monoclinic MgZnO$_2$ (Cm), $\mathrm{V_{Mg}}^{×}$ (site 1 of 2), supercell size: 36 atoms by DFT (PBEsol) → computed largest E$_g$ near the Fermi energy 1.984 eV, computed gap between the highest occupied and lowest unoccupied levels 0.000 eV; vs measured: MgZnO2 (alloy, P63mc): band gap 4.5 eV (film)
tetragonal YScN$_2$ (P4/mmm) by DFT (PBEsol) (remark: doubtful: it includes the strain energy of another functional's geometry) → ΔE$_f$ -1.90 eV atom⁻¹
trigonal B$_3$PAsSb (11$\bar{2}$0) surface (P3m1), 5.1 Å thick layer by DFT-LDA → ⟨d$_{NN}$⟩ 1.990 Å, film thickness t from the outermost nuclear positions 4.089 Å, separation of the closest pair of atoms 1.882 Å
CaHfIrZn (F-43m) by DFT (PBEsol) → computed energy gap 0.00 eV
orthorhombic HfTiN$_2$ (010) surface (Pmmn), 8.8 Å thick layer by PW91 → electronic DOS in a window of about ±0.2 eV centered on the Fermi energy 0.445 states/eV per atom
trigonal Ga$_2$AlAsSb$_2$ (11$\bar{2}$0) surface (P3m1), 4.3 Å thick layer by vdW-DF-cx → electron affinity 3.87 eV
monoclinic Ti$_2$TaNbSi$_8$ (Cm), $\mathrm{V_{Si}}^{×}$ (site 2 of 6), 24 atoms per supercell, pure elements as reference by PET-MAD-S 1.6 (machine-learned potential) → ΔE$_f$ 0.12 eV
B20 NiSi (P213), (001) surface, 6.7 Å film by DFT-LDA → γ$_{surf}$ 1.21 J/m2
triclinic Y$_5$In$_3$O$_{12}$ (P1) by DFT (PBEsol) → volume 13.2 Å³ per atom
tetragonal Au (001) surface (I4/mmm), 7.2 Å thick layer by DFT (PBE) → vacuum work function 4.87 eV; vs measured: Au (fcc, Fm-3m): work function 5.47 eV (single crystal, (001) face)
orthorhombic HfTiO$_4$ (Pmc2$_1$) by DFT (PBE) (remark: doubtful: it includes the strain energy of another functional's geometry) → ΔE$_f$ -3.14 eV atom⁻¹; vs measured: HfTiO4 (orthorhombic alpha-PbO2 type, disordered, Pbcn): formation enthalpy -2034 kJ/mol (powder, 298 K, oxide-melt solution calorimetry with tabulated oxide enthalpies)
orthorhombic HfTiGe$_2$Si$_2$ (F222) by r2SCAN+D3(BJ)-ATM → electronic DOS in a window of about ±0.4 eV centered on the Fermi energy 0.310 states/eV per atom
tetragonal Rb$_5$H$_4$Cl (001) surface (I4/mmm), 6.2 Å thick layer by HSE06@PBE → computed minimum direct band gap 3.657 eV
tetragonal Al$_3$As$_2$P (I$\bar{4}$m2) by HSE06@PBE → computed energy gap 2.11 eV
CsCl-type RuTi (110) surface, 13.1 Å thick layer by DFT (PBE) → vacuum work function 4.41 eV
tetragonal CoCuAl (I4mm) by DFT (PBEsol) (remark: doubtful) → electronic DOS in a window of about ±0.2 eV centered on the Fermi energy 0.496 states/eV per atom
anti-rutile Ti$_2$N (001) surface, 7.6 Å thick layer by DFT (PBE) → vacuum work function 3.17 eV
monoclinic Bi$_8$Te$_3$Se$_3$ (C2/m) by DFT (PBE) → lattice parameter a 28.26 Å, b 4.423 Å, cell length c 7.639 Å, theoretical density 8.002 g/cm3, ⟨d$_{NN}$⟩ 3.025 Å, conventional unit-cell parameter β 95.00 °
hexagonal ZrSeTe (P$\bar{6}$m2) by DFT-LDA → electronic DOS in a window of about ±0.4 eV centered on the Fermi energy 0.573 states/eV per atom
monoclinic BaSi$_6$N$_8$O (Cm), $\mathrm{Al_{Si}}$ (next to 3 N and 1 O), substituted fraction x = 1/12 by DFT (PBEsol) (remark: doubtful: it relaxed to a cell whose proportions differ from the given one's by over 8%) → net spin magnetisation per cell 0.092 μ_B, largest atomic spin magnetic moment 0.015 μ_B
h-MgO (10$\bar{1}$0) surface, 18.1 Å thick layer by LAK → computed minimum direct band gap 3.662 eV; vs measured: bulk MgO (Fm-3m): band gap 7.8 eV
cubic VZn$_3$ (111) surface (Pm$\bar{3}$m), 8.7 Å thick layer by SevenNet-0 (machine-learned potential) → γ$_{surf}$ 1.13 J/m2
rhombohedral ScTaC$_2$ (R$\bar{3}$m), $\mathrm{Zr_{Ta}}$, substituted fraction x = 1/7 by PET-OMAD-S (machine-learned potential) → energy of substitution 0.41 eV
tetragonal TiWAl$_6$ (P4/mmm), $\mathrm{Nb_{Ti}}$, substituted fraction x = 1/4 by r2SCAN meta-GGA → electronic DOS in a window of about ±0.4 eV centered on the Fermi energy 0.277 states/eV per atom